Simulation summary

Formula & Space group & Case & Functional & Remark & Result & experimental value \\
\hline
orthorhombic germanium selenide & - & uniaxial [001] strain of +1.5% & rSCAN & - & hole eff. mass (directional harmonic avg.) 1.002 m_0 & - \\
BiMnS3 & C2/m & - & LDA & doubtful & hole eff. mass (directional harmonic avg.) 0.855 m_0 & - \\
NiCl2 & C2/m & - & rev-vdW-DF2 & not the ground state; doubtful & hole eff. mass (directional harmonic avg.) 1.594 m_0 & - \\
ordered CdSe0.25Te0.75 & Pmm2 & (100) biaxial strain, ε = -4.5% & WC & - & hole eff. mass (directional harmonic avg.) 0.135 m_0 & - \\
CdPbTe2 & P3m1 & - & PBEsol & doubtful & hole eff. mass (directional harmonic avg.) 0.436 m_0 & - \\
Al4Sb3As & P-43m & - & PBE & - & hole eff. mass (directional harmonic avg.) 0.165 m_0; GH 30.88 GPa; aggregate Young's modulus Y (VRH) 77.56 GPa; C11 82.07 GPa; C12 38.44 GPa & - \\
Cs2SiCl2F4 & I4/mmm & -0.5% biaxial strain in the (110) plane & r2SCAN & - & hole eff. mass (directional harmonic avg.) 2.165 m_0; strain energy 0.224 meV/atom; average in-plane stress (σxx + σyy)/2 (tensile > 0) -0.109 GPa & - \\
ordered Cs0.5Li1.5S & P-3m1 & (0001) biaxial strain, ε = +1% & PW91 & - & hole eff. mass (directional harmonic avg.) 2.815 m_0 & - \\
Ga3AlN4 & P3m1 & - & GLLB-SC & - & hole eff. mass (directional harmonic avg.) 0.678 m_0 & - \\
CdPbSe2 & R-3m & - & LDA & doubtful: the gap is so narrow that the bands may be inverted & hole eff. mass (directional harmonic avg.) 0.391 m_0 & - \\
Zn3S2Se & I-4m2 & -0.5% biaxial strain in the (001) plane & GLLB-SC & - & hole eff. mass (directional harmonic avg.) 0.378 m_0 & - \\
TiPI & P3m1 & - & PBE+D3(BJ) & - & hole eff. mass (directional harmonic avg.) 0.399 m_0; GH 28.33 GPa; aggregate Young's modulus Y (VRH) 67.59 GPa; C11 105.8 GPa; C12 20.98 GPa & - \\
ordered GaSe0.5S0.5 & P3m1 & - & optB88-vdW & - & hole eff. mass (directional harmonic avg.) 0.285 m_0 & - \\
Sn3SiO8 & Pmmm & +2% biaxial strain in the (010) plane, other dimensions held & r2SCAN+rVV10 & - & hole eff. mass (directional harmonic avg.) 2.071 m_0 & - \\
ZrHfN2O & Cm & (010) biaxial strain, ε = +3% & r2SCAN & - & hole eff. mass (directional harmonic avg.) 1.090 m_0; strain energy 30.09 meV/atom; average in-plane stress (σxx + σyy)/2 (tensile > 0) 13.08 GPa & - \\
strontium stannate & Cmmm & in the SrTiO3 lattice & PBEsol & doubtful & hole eff. mass (directional harmonic avg.) 0.920 m_0 & - \\
rock-salt SrSe & Fm-3m & -2.4% uniaxial strain along [001] & GLLB-SC & - & hole eff. mass (directional harmonic avg.) 0.532 m_0 & - \\
ordered Zr0.75Hf0.25O2 & P4/mmm & under 1.5 GPa & PBE+rVV10L & doubtful & hole eff. mass (directional harmonic avg.) 0.714 m_0 & - \\
Mg2SSe & P4/mmm & - & LDA & - & hole eff. mass (directional harmonic avg.) 0.399 m_0 & - \\
orthorhombic cesium lead bromide & Pnma & uniaxial [100] strain of -1% & PBE & - & hole eff. mass (directional harmonic avg.) 1.568 m_0 & unstrained CsPbBr3 (Pnma): hole mass = 0.24 m_e (single crystal, angle-resolved photoelectron spectroscopy) \\
Ag2KPS4 & I-42m & (100) biaxial strain, ε = +3% & PBE & - & hole eff. mass (directional harmonic avg.) 0.680 m_0 & - \\
LiInBr4 & Cmmm & - & r2SCAN & - & hole eff. mass (directional harmonic avg.) 1.193 m_0 & - \\
Ca6Sb3Br2Cl & P31m & - & PBE+D3(BJ) & doubtful & hole eff. mass (directional harmonic avg.) 0.792 m_0 & - \\
Mg2GeSiN4 & Pc & +1.5% shear strain between [100] and [010] & PBEsol & - & hole eff. mass (directional harmonic avg.) 1.653 m_0; strain energy 0.605 meV/atom; shear component of the stress tensor 1.151 GPa & - \\
ScNbO4 & P-4m2 & - & r2SCAN & - & hole eff. mass (directional harmonic avg.) 1.390 m_0 & - \\
NaK3Se2O6 & P-3 & - & PBEsol & - & hole eff. mass (directional harmonic avg.) 2.019 m_0 & - \\
Cu2ZnZrS4 & I-42m & - & LDA & doubtful & hole eff. mass (directional harmonic avg.) 2.082 m_0 & - \\
In2ScYN4 & Cm & - & vdW-DF-cx & - & hole eff. mass (directional harmonic avg.) 0.565 m_0 & - \\
Zr2HfO6 & C2 & uniaxial [100] strain of +2.4%, laterally clamped & r2SCAN+rVV10 & doubtful & hole eff. mass (directional harmonic avg.) 2.189 m_0 & - \\
As2Sb2S3Te3 & Cm & - & PBEsol & - & hole eff. mass (directional harmonic avg.) 0.593 m_0 & - \\
Al3In2Sc2N7 & R3m & - & PBEsol & - & hole eff. mass (directional harmonic avg.) 0.680 m_0 & - \\
Sb2Mn2O7 & Fd-3m & - & PBEsol & not the ground state; doubtful & hole eff. mass (directional harmonic avg.) 6.888 m_0 & - \\